## CdHgSTe (#160), at 0.5 GPa
Stillinger-Weber (force field) results
remark: without LO-TO splitting
highest-frequency Γ mode without LO–TO splitting: 332 1/cm

## Li$_{3}$Mn$_{14}$Ag (#8)
GGA-PBE results
ΔE$_{f}$: 0.35 eV atom⁻¹

## beta-iron tetraphosphide, -3% biaxial strain in the (001) plane
PET-OMat-S (machine-learned potential) results
E$_{strained}$ − E$_{unstrained}$: 30.60 meV per atom
mean in-plane stress σ$_{∥}$ (positive = tensile): -12.11 GPa

## In$_{5}$Cl$_{9}$ (#167), -2.4% biaxial strain in the (0001) plane
GGA-PBEsol results
cell parameter a: 11.94 Å
c-axis length: 17.69 Å
crystal density: 4.072 g cm⁻³
average distance from each atom to its closest neighbor: 2.657 Å
shortest center-to-vertex distance in the Cl coordination polyhedron: 2.418 Å
distance from chlorine to the furthest atom in its first coordination sphere: 2.629 Å
observed: unstrained In5Cl9 (R-3c): a = 12.343, c = 17.831 Å (diffraction)

## Sc$_{2}$InN$_{3}$ (#12), +1.5% uniaxial strain along [001]
GGA-PBEsol results
cell parameter a: 16.57 Å
b: 3.201 Å
c-axis length: 5.643 Å
crystal density: 5.803 g cm⁻³
average distance from each atom to its closest neighbor: 2.238 Å
shortest center-to-vertex distance in the In coordination polyhedron: 2.289 Å

## germanium (Ge) (#206), at 8 GPa
GGA-PBEsol results
cell volume per atom: 18.9 Å³ per atom
observed: Ge (Fd-3m) at ambient pressure: volume = 22.63 Å³/atom (298 K, diffraction)

## Al$_{2}$AsP (#156)
PET-OMat-S (machine-learned potential) results
second-order elastic constant C$_{44}$: 36.39 GPa
polycrystalline Poisson's ratio ν (Hill average): 0.257
empirical-model Hv: 6.538 GPa
speed of sound (longitudinal, polycrystalline): 6.651 km s⁻¹
polycrystalline transverse sound velocity: 3.803 km s⁻¹
Debye temperature derived from elastic moduli: 447.8 K

## SrTiZn$_{6}$Ge$_{3}$ (#174)
GGA-PBEsol results
ΔE$_{f}$: -0.20 eV atom⁻¹

## CoCuRh4O8 (F-43m), -2.25% uniaxial strain along [001]
revPBE results
magnetization M: 0.26 Bohr magnetons per atom

## potassium iodide (KI), two-dimensional structure
GGA-PBE results
remark: doubtful: it includes the strain energy of another functional's geometry
ΔE$_{f}$: -1.53 eV atom⁻¹

## BaCuRuAs$_{2}$ (#119), +1.5% biaxial strain in the (001) plane
r²SCAN results
DOS within ~0.2 eV of E$_{F}$: 0.656 states/eV per atom
E$_{strained}$ − E$_{unstrained}$: 2.880 meV per atom
mean in-plane stress σ$_{∥}$ (positive = tensile): 1.488 GPa

## Pt$_{3}$In$_{7}$ (#229)
LDA results
crystal density: 11.19 g cm⁻³
average distance from each atom to its closest neighbor: 2.756 Å
cell parameter a: 9.376 Å
d$_{avg}$ (In site to first-shell neighbours): 2.853 Å
observed: a = 9.435 Å (D8f)

## HgPtAs (#129), at 1.5 GPa
PBE+SOC results
cell volume per atom: 19.0 Å³ per atom

## V$_{6}$PtSi (#200)
LDA results
remark: doubtful: it includes the strain energy of another functional's geometry
ΔE$_{f}$: -0.44 eV atom⁻¹

## SrNi$_{2}$Ge$_{2}$ (#139), +1% uniaxial strain along [001]
LDA results
DOS within ~0.2 eV of E$_{F}$: 0.641 states/eV per atom
E$_{strained}$ − E$_{unstrained}$: 0.384 meV per atom
uniaxial stress σ (positive in tension): 0.681 GPa

## KYNb$_{2}$O$_{6}$ (#123)
GGA-PBE results
ΔE$_{f}$: -2.65 eV atom⁻¹